Calculated properties

Th3C16 (space group C2), spin polarization neglected by r²SCAN+rVV10 => formation energy -0.12 eV per atom
ureyite (CrNaSi2O6) by r²SCAN => calculated band gap 2.91 eV
CoNa2O3 (space group Cm) by r²SCAN (remark: the magnetic order is undecided) => largest atomic moment 0.69 μB, magnetisation 0.19 T, size of the spin polarisation at Fermi level 100 %, lead of parallel spins over the best other order 1 meV per magnetic atom
TcVBr2Cl4 (space group C2/m) by r²SCAN+U+rVV10 => volume 25.4 Å³ per atom
Cs2AuBi (space group P-3m1) by r²SCAN+rVV10 => net magnetic moment 0.00 μB per atom
AlEu2LiO4 (space group P21/m) by PBE => volume 13.1 Å³ per atom
AlScMnO4 (space group R3m), bands: r2scan by constrained RPA (on r²SCAN's bands without spin) => repulsion U in the frontier d bands by constrained RPA 5.1 eV, Hund's coupling J in the frontier d bands by constrained RPA 0.49 eV, ratio U/W of the frontier d bands by constrained RPA 2.18, ratio of the cost of moving an electron between two ions to its orbitals' spread by hopping 4.77
RbCo2F7 (space group P2/c) by r²SCAN+U => volume 13.8 Å³ per atom
Cu2LaBaO5 (space group P4/mmm) by r²SCAN => formation energy -2.04 eV per atom
ThNF (space group Pnma) by HSE06 => calculated least direct gap 4.53 eV, density 9.54 g/cm³, energy above competing phases 46 meV/atom [lab value: ThNF (R-3m): band gap = 3.0 eV (approximate experimental value)]
ReBa2O4 (space group I4/mmm) by HSE06 => calculated least direct gap 2.68 eV, density 8.04 g/cm³
Sc2MgAl (space group Fm-3m) by r²SCAN => bulk modulus 68 GPa
ScCo2RuB2 (space group Cmmm) by PBE => net magnetic moment 0.00 μB per atom
VSrO3 (space group I4/mcm) by r²SCAN+U => net magnetic moment 0.00 μB per atom
Ag6Ba2K (space group P6/mmm) by r²SCAN => volume 29.7 Å³ per atom
PdMnCoF6 (space group P312), element: Pd by PBEsol+U+V (U and V by linear response) => band gap by PBEsol+U+V 3.22 eV